| compound | space group | theory | remark | result | observed |
|---|---|---|---|---|---|
| ZnGaAlSiAs4 | #82 | r2SCANh | - | calculated smallest valence-to-conduction band separation at the same k-point 2.04 eV; ρ 4.61 g/cm³ | - |
| KHg2NbMo2Te2Se4 | #8 | HSE06 | - | calculated smallest valence-to-conduction band separation at the same k-point 0.89 eV | - |
| Li2GeSe3 | #9 | HSE06 | - | calculated smallest valence-to-conduction band separation at the same k-point 2.27 eV; calculated SOC-corrected band gap 2.20 eV | - |
| BiInSnGeTe6 | R3 | HSE06 | - | calculated smallest valence-to-conduction band separation at the same k-point 1.42 eV | - |
| Cd2SeS | P-4m2 | HSE06 | - | calculated smallest valence-to-conduction band separation at the same k-point 1.72 eV | - |
| CdP2 | #33 | HSEsol | - | calculated smallest valence-to-conduction band separation at the same k-point 2.39 eV; ρ 4.24 g/cm³ | density 4.19 g/cm³ (α, single crystal, directly measured density); CdP2 (P43212): band gap 2.02 eV (single crystal, 293 K) |
| Ni3PdPt2O9 | P3c1 | r2SCAN+U | - | calculated smallest valence-to-conduction band separation at the same k-point 1.11 eV | - |
| BaDyAgTe3 | #63 | HSE06 | 4f levels left out | calculated smallest valence-to-conduction band separation at the same k-point 1.63 eV | - |
| TiP2O7 | #100 | r2SCAN+rVV10 | - | calculated smallest valence-to-conduction band separation at the same k-point 3.76 eV | - |
| CdSc2O4 | Fd-3m | r2SCANh | - | calculated smallest valence-to-conduction band separation at the same k-point 4.31 eV; ρ 4.88 g/cm³; energy relative to competing phases -3 meV/atom | - |
| HfTiGeO6 | #14 | HSE06 | - | calculated smallest valence-to-conduction band separation at the same k-point 4.76 eV | - |
| ordered PdI1.5Br0.5 | #81 | r²SCAN | - | calculated smallest valence-to-conduction band separation at the same k-point 0.93 eV | - |